Measurements on undoped KTa0.5Nb0.5O3 (alloy) find a band gap of 3.6 eV. According to DFT (LDA), a tungsten substitutional on tantalum in tetragonal K2TaNbO6 (P4mm, No. 99) (sublattice concentration 1/4) has a calculated largest E_g near the Fermi energy of 1.518 eV and a calculated gap between the highest occupied and lowest unoccupied levels of 0.000 eV. According to HSE03, a neutral phosphorus-on-manganese antisite defect in a sheet of MnPS3 (30-atom supercell) (remark: not the ground state; doubtful: the step to a band edge, which was taken from another method's bands, may not hold here) has a calculated largest E_g near the Fermi energy of 1.436 eV and a calculated gap between the highest occupied and lowest unoccupied levels of 0.000 eV. At the r2SCAN+D3(BJ) level, a neutral boron-on-arsenic antisite defect (site 3 of 4) in orthorhombic GaB5As6 (Pmm2, No. 25) (24-atom supercell) shows a calculated largest E_g near the Fermi energy of 0.507 eV and a calculated gap between the highest occupied and lowest unoccupied levels of 0.000 eV. Experimentally, GaAlO3 (alloy, R-3c) has a band gap of 6.45 eV (film, XPS energy-loss onset). According to HSE03, GaAlO3 (R32) has a calculated largest E_g near the Fermi energy of 5.641 eV and a calculated gap between the highest occupied and lowest unoccupied levels of 5.641 eV. According to DFT (r2SCAN), a neutral Cs vacancy (next to 2 Br, 4 Cl, 4 Cs, 2 I and 2 Rb) in Cs3Rb3Cl3IBr2 (Cmm2) (36-atom cell) has a calculated largest E_g near the Fermi energy of 5.034 eV and a calculated gap between the highest occupied and lowest unoccupied levels of 0.000 eV. According to DFT-PBEsol, the neutral oxygen vacancy (3-fold site) in a sheet of HAlO2 (32-atom supercell) has a calculated largest E_g near the Fermi energy of 4.558 eV and a calculated gap between the highest occupied and lowest unoccupied levels of 4.558 eV. According to DFT (r2SCAN), tetragonal Mg3SeTe2 (I-4m2, No. 119) has a calculated largest E_g near the Fermi energy of 2.788 eV and a calculated gap between the highest occupied and lowest unoccupied levels of 2.788 eV. Experiment gives In0.5Ga0.5P (R3m) a band gap of 1.8 eV (spontaneously ordered sample, approximate value). According to DFT (r2SCAN), CuPt-ordered In0.5Ga0.5P (R3m, No. 160) has a calculated largest E_g near the Fermi energy of 1.080 eV and a calculated gap between the highest occupied and lowest unoccupied levels of 1.080 eV. In experiments on MgSnO3 (phase not stated), the optical gap is 3.38 eV (film, direct allowed, spray-deposited from 1:1 Mg:Sn solution, annealed at 500 C, Tauc plot). According to PBE+D3, ilmenite MgSnO3 has a calculated largest E_g near the Fermi energy of 2.904 eV and a calculated gap between the highest occupied and lowest unoccupied levels of 2.904 eV. According to hybrid DFT (HSE06), monoclinic Mg2Zn2S3Se (Cm, No. 8) (with +1.6% equibiaxial strain parallel to (10-10) in the ordered crystal's frame) has a calculated largest E_g near the Fermi energy of 2.982 eV and a calculated gap between the highest occupied and lowest unoccupied levels of 2.982 eV. Experimentally, undoped Cs2TeCl6 (Fm-3m) has an optical gap of 2.51 eV (powder, optical absorption edge). According to PBE0, a molybdenum substitutional on tellurium in cubic Cs2TeCl6 (Fm-3m, No. 225) (sublattice concentration 1/4) (remark: doubtful) has a calculated largest E_g near the Fermi energy of 2.507 eV. According to PBE+D3(BJ), a germanium substitutional on indium in a sheet of InS (with 25% germanium) has a calculated largest E_g near the Fermi energy of 0.281 eV and a calculated gap between the highest occupied and lowest unoccupied levels of 0.000 eV. Experiment gives In0.5Al0.5N (alloy, wurtzite, P63mc) an optical gap of 2.56 eV (film, sputtered on sapphire, degenerate n-type 10^20-10^21 cm-3, Burstein-Moss shifted). According to revTPSS, a lead substitutional on indium in tetragonal ordered In0.5Al0.5N (I-42d, No. 122) ((001) biaxial strain ε_∥ = +1.2% (ordered-cell indexing), 1 of 8 sublattice sites) has a calculated largest E_g near the Fermi energy of 0.877 eV and a calculated gap between the highest occupied and lowest unoccupied levels of 0.000 eV. Experiment gives Ba2ScTaO6 (Fm-3m) a band gap of 4.66 eV (powder, diffuse reflectance). According to hybrid DFT (HSE06), tetragonal Ba2ScTaO6 (P4/mmm, No. 123) has a calculated largest E_g near the Fermi energy of 2.420 eV and a calculated gap between the highest occupied and lowest unoccupied levels of 2.420 eV. At the DFT-PBE level, a germanium substitutional on phosphorus in orthorhombic Li2PNO2 (Cmc21, No. 36) (sublattice concentration 1/6) shows a calculated largest E_g near the Fermi energy of 5.298 eV and a calculated gap between the highest occupied and lowest unoccupied levels of 0.000 eV. In the lab, WSSe (P3m1) shows an optical gap of 1.89 eV (film, 1 layer, 4 K, reflectance contrast and photoluminescence). At the r2SCAN0 level, 2H-WSSe (P63mc, No. 186) shows a calculated largest E_g near the Fermi energy of 2.204 eV and a calculated gap between the highest occupied and lowest unoccupied levels of 2.204 eV. According to PBE+D3, an iodine substitutional on tellurium in tetragonal Zn3SeTe2 (I-4m2, No. 119) (sublattice concentration 1/10) has a calculated largest E_g near the Fermi energy of 1.132 eV and a calculated gap between the highest occupied and lowest unoccupied levels of 0.000 eV. According to DFT (LDA), a neutral Ga-on-Se antisite (site 1 of 3) in Ga4Se3S (P3m1) (32-atom cell) (remark: doubtful: the moment doesn't fit the electron count, so bands are partly filled on this k-mesh) has a calculated largest E_g near the Fermi energy of 0.205 eV and a calculated gap between the highest occupied and lowest unoccupied levels of 0.000 eV. At the revTPSS level, Mo substituting for Ta in TaNbO5 (Pm) (1 in 4) shows a calculated largest E_g near the Fermi energy of 1.316 eV and a calculated gap between the highest occupied and lowest unoccupied levels of 0.206 eV. Measurements on MgSiAs2 (I-42d) find a band gap of 1.83 eV. According to vdW-DF2, chalcopyrite MgSiAs2 has a calculated largest E_g near the Fermi energy of 1.604 eV and a calculated gap between the highest occupied and lowest unoccupied levels of 1.604 eV. According to DFT-PBEsol, trigonal Ti2Si3C5 (P3m1, No. 156) has a calculated largest E_g near the Fermi energy of 1.188 eV and a calculated gap between the highest occupied and lowest unoccupied levels of 1.188 eV. At the PBE+D3(BJ) level, trigonal WMoSe3Te (P3m1, No. 156) shows a calculated largest E_g near the Fermi energy of 0.645 eV and a calculated gap between the highest occupied and lowest unoccupied levels of 0.645 eV. According to HSEsol, a neutral O vacancy (site 3 of 4) in Bi2Al4O9 (Pbam) (30-atom cell) has a calculated largest E_g near the Fermi energy of 2.304 eV and a calculated gap between the highest occupied and lowest unoccupied levels of 2.304 eV. In experiments on undoped HfGeTe4 (Cmc21), the optical gap is 0.6 eV (assuming an indirect gap, at room temperature, from a Tauc plot of absorption). At the hybrid DFT (HSE06) level, the neutral germanium vacancy in orthorhombic HfGeTe4 (Cmc21, No. 36) (36-atom supercell) (remark: doubtful: the step to a band edge, which was taken from another method's bands, may not hold here) shows a calculated largest E_g near the Fermi energy of 0.433 eV and a calculated gap between the highest occupied and lowest unoccupied levels of 0.000 eV.